First-principles data

[DFT-HSE06] ordered In0.5Al0.5N [Cm]: calculated direct band gap = 2.54 eV, calculated band gap with SOC = 2.54 eV [experiment: In0.5Al0.5N (alloy, wurtzite, P63mc): optical gap = 2.56 eV (film, sputtered on sapphire, degenerate n-type 10^20-10^21 cm-3, Burstein-Moss shifted)]
[DFT-r2SCAN] Cu4Pd12S7 [I-43m]: V/N = 15.2 Å³ per atom
[DFT-PBEsol] CsNi16Al10Te2 [P4/mmm]: G = 42 GPa, modulus of elasticity in tension = 110 GPa
[rev-vdW-DF2] Ta6NbPdSe [P4/nmm], (001)-oriented surface: work function = 4.11 eV
[DD-RSH-CAM with spin-orbit coupling] BaWS4 [I4_1/a]: calculated bandgap energy = 2.93 eV
[DFT-r2SCAN] Rb3AsSe4 [Pnma]: calculated bandgap energy = 1.67 eV
[DFT-r2SCAN] Bi3TiF13 [P63/mcm]: calculated bandgap energy = 4.19 eV
[DFT-r2SCAN] ErMgPd [P-62m], (20-21) surface: E_surf = 1.15 J/m^2
[DFT-r2SCAN] calcium pyroniobate (Ca2Nb2O7) [P2_1]: crystallographic density Dx = 4.49 g/cc, energy above the convex hull of competing phases = -20 meV/atom, cohesive energy = 6.56 eV/atom [experiment: density = 4.39 g/cm³]
[DFT-HSE06] TlAgV2O4(PO4)2 [P-1]: net magnetic moment μ = 0.00 μ_B/atom
[DFT-HSE06] SrCaO2 [P4/mmm]: calculated direct band gap = 4.94 eV, calculated band gap with SOC = 4.90 eV
[DFT-r2SCAN] Tm3AlO6 [Cmc2_1], (110)-oriented surface (remark: 4f levels left out): ionization energy = 5.61 eV
[DFT-r2SCAN] Ta19Nb4Bi2 [P4/mmm]: net magnetic moment μ = 0.00 μ_B/atom
[rev-vdW-DF2] Tl2Pb2S3 [R-3m]: crystallographic density Dx = 7.70 g/cc, energy above the convex hull of competing phases = -2 meV/atom
[DFT-r2SCAN] Ti2Os3Ge [P-3m1], (10-11)-oriented surface: E_surf = 3.02 J/m^2
[HSE06+D3] (NH4)8IrO4(IO4)7 [P-4] (remark: the magnetic order is undecided): net magnetic moment μ = 0.03 μ_B/atom
[r²SCAN+rVV10] Bi4GeTe7 [P-3m1]: crystallographic density Dx = 7.44 g/cc, energy above the convex hull of competing phases = 11 meV/atom, cohesive energy = 2.87 eV/atom [experiment: density = 7.638 g/cm³ (trigonal, from X-ray cell)]
[DFT-r2SCAN] Ca3CuAu6Ge4 [Imm2], (011) surface: E_surf = 0.86 J/m^2
[r²SCAN+U+rVV10] β′-lithium nickel phosphate: V/N = 9.5 Å³ per atom [experiment: LiNiPO4 (Pnma): volume = 9.81 Å³/atom (diffraction)]
[the study of a defect (r²SCAN+rVV10, against HSE06's band edges)] Pb2SeI2 [R-3m], hydrogen in an interstitial position: defect formation energy at mid-gap under the most favorable growth conditions = 1.68 eV
[r²SCAN+U+rVV10] vanadium tetrafluoride (VF4) [P2_1/c]: crystallographic density Dx = 3.49 g/cc, energy above the convex hull of competing phases = -37 meV/atom [experiment: density = 3.15 g/cm³ (293 K, pyknometry)]
[DFT-HSE06] ordered Ba0.875Ca0.125O [Fm-3m]: calculated bandgap energy = 3.31 eV
[DFT-r2SCAN] Li4MgZr3N6 [R-3m]: bulk modulus K = 154 GPa
[DFT-r2SCAN] ZrNi8Zn5Ga2Al2 [Amm2] (remark: the magnetic order is undecided): net magnetic moment μ = 0.05 μ_B/atom
[DFT-r2SCAN] ScPtAl [P6_3/mmc]: vF (rms) = 6.68 10⁵ m/s, plasma frequency ωp along a = 4.61 eV, ħω_p,b = 4.61 eV, unscreened plasma frequency along c = 6.07 eV
[r²SCAN+U, without spin-orbit coupling, over all directions] Mg4CoV3P16O48 [P-1] (remark: or more): CBM effective mass = 50.00 m_e
[r²SCAN+U] Li2NiHfO4 [P4_122]: V/N = 9.7 Å³ per atom
[DFT-r2SCAN] Ni7In2GaN2 [Amm2], (010)-oriented surface, no spin: work function = 4.56 eV
[r²SCAN+U, scaled to measurement] MgBe4O5 [I-4]: Mn²⁺ emission energy (r2SCAN+U) = 2.31 eV
[DFT-r2SCAN] Sr8HfIr4Ta3O24 [P-1], neutral oxygen-site vacancy: ΔM_tot per vacancy = -0.18 μ_B
[DFT-r2SCAN] YGe6Te2 [R-3m], (0001)-oriented surface: work function = 5.68 eV
[DFT-r2SCAN] HfZr3C3 [Pm-3m]: bulk modulus K = 203 GPa